{"formula": "AuGaGe2Sc2", "sg": "Pmm2", "xc": "PBE", "density of states within about 0.2 eV of the Fermi level [states/eV per atom]": 0.453}
{"formula": "Sn3Sb2Te6", "sg": "C2/m", "case": "+0.5% biaxial strain in the (010) plane", "xc": "PBEsol", "lattice constant a [Å]": 13.79, "lattice constant b [Å]": 6.167, "lattice constant c [Å]": 8.671, "density [g/cm³]": 6.454, "mean distance to the nearest neighbour [Å]": 3.048, "shortest distance from Te to its first shell of neighbours [Å]": 3.002}
{"formula": "gold (Au)", "experiment": "C44 42 GPa (fcc), Poisson's ratio 0.44 (polycrystal, 295 K), longitudinal speed of sound 3.24 km/s (approximate), transverse speed of sound 1.2 km/s (polycrystal, 295 K), Debye temperature 165 K (compiled low-temperature limit)", "xc": "PBE", "elastic constant C44 [GPa]": 27.94, "Poisson's ratio (Hill average)": 0.433, "longitudinal speed of sound in a polycrystal [km/s]": 3.024, "transverse speed of sound in a polycrystal [km/s]": 1.039, "elastic Debye temperature [K]": 133.8}
{"formula": "Mo2S3Se", "sg": "P3m1", "xc": "PBE", "remark": "doubtful: it includes the strain energy of another functional's geometry", "formation energy [eV/atom]": -0.85}
{"formula": "GeP", "case": "sheet, -1% biaxial strain in its plane", "xc": "r2SCAN", "electron affinity [eV]": 3.89}
{"formula": "L10 FeNi", "xc": "SevenNet-l3i5 (machine-learned potential)", "lowest optical phonon at the zone centre (negative if imaginary) [cm⁻¹]": 186.7}
{"formula": "NbO6Sr2Ti", "sg": "P4/mmm", "case": "+3% equibiaxial strain in (001), other strain components zero", "xc": "r2SCAN", "mean distance to the nearest neighbour [Å]": 2.184, "shortest distance from O to its first shell of neighbours [Å]": 1.992, "longest distance from O to its first shell of neighbours [Å]": 2.050}
{"formula": "CK6Se", "sg": "P-6m2", "xc": "PET-MAD-S 1.6 (machine-learned potential)", "formation energy [eV/atom]": 0.15}
{"formula": "Ga6S2Se3Te", "case": "two-dimensional (2D) nanosheet", "xc": "PBEsol", "lattice constant a [Å]": 6.470, "mean distance to the nearest neighbour [Å]": 2.425, "height between the outermost atoms [Å]": 4.932}
{"formula": "CaNi4O6", "sg": "Cmcm", "xc": "r2SCAN", "largest spin moment on one atom [μB]": 1.370}
{"formula": "Al2RhRu", "sg": "Fm-3m", "xc": "PET-MAD-S 1.6 (machine-learned potential)", "formation energy [eV/atom]": -0.99}
{"formula": "sulfur (S)", "sg": "R-3", "experiment": "S (orthorhombic, Fddd): band gap 2.6 eV", "xc": "GW (G₀W₀@PBE)", "calculated band gap [eV]": 3.32}